PBE run on zinc blende BeS finished: Poisson's ratio (Hill average) = 0.211, longitudinal speed of sound in a polycrystal = 8.790 km/s, transverse speed of sound in a polycrystal = 5.317 km/s, elastic Debye temperature = 717.9 K
PBE+D3(BJ) run on rhombohedral WMoS4 in R3m, +1% isotropic strain within the (0001) plane finished: strain normal to the (0001) plane = -0.492 %
LDA run on WVS2Te2 in P-6m2 finished: net magnetic moment = 0.15 μB per atom
r2SCAN+rVV10 run on Pb2ZrSnO6 in I4mm, +0.5% biaxial strain in the (001) plane finished: computed smallest direct gap = 2.998 eV
PET-OMat-S (machine-learned potential) run on trigonal InGaP2 in P3m1, +1.6% isotropic strain within the (0001) plane finished: lowest optical phonon at the zone centre (negative if imaginary) = 61.88 cm⁻¹
TPSS run on monoclinic MgAlSe2I in P2/m finished: computed smallest direct gap = 1.545 eV
r2SCAN run on alpha-Mg3Sb2 finished: volume = 26.2 Å³ per atom [expt.: volume = 26.18 Å³/atom (diffraction)]
PBEsol run on monoclinic BaSrTi2O6 in Cm finished: lattice constant a = 5.592 Å, lattice constant b = 5.584 Å, lattice constant c = 7.893 Å, density = 5.615 g/cm³, mean distance to the nearest neighbour = 2.058 Å, β of the conventional cell = 90.13 °
PET-MAD-S 1.6 (machine-learned potential) run on cubic AgCuPdSb in F-43m finished: lowest optical phonon at the zone centre (negative if imaginary) = 73.44 cm⁻¹
vdW-DF-cx run on tetragonal SrBaHf2O6 in P4/mmm finished: computed band gap = 3.58 eV
PBEsol run on calcite-type NiCO3, uniaxial [11-20] strain of +1% finished: volume = 8.8 Å³ per atom [expt.: unstrained NiCO3 (R-3c): volume = 8.98 Å³/atom (diffraction)]
r2SCAN+SOC run on orthorhombic SnWO5 in Pmc2_1, uniaxial [001] strain of -1% finished: energy relative to the unstrained cell = 0.200 meV/atom, uniaxial stress, positive in tension = -0.377 GPa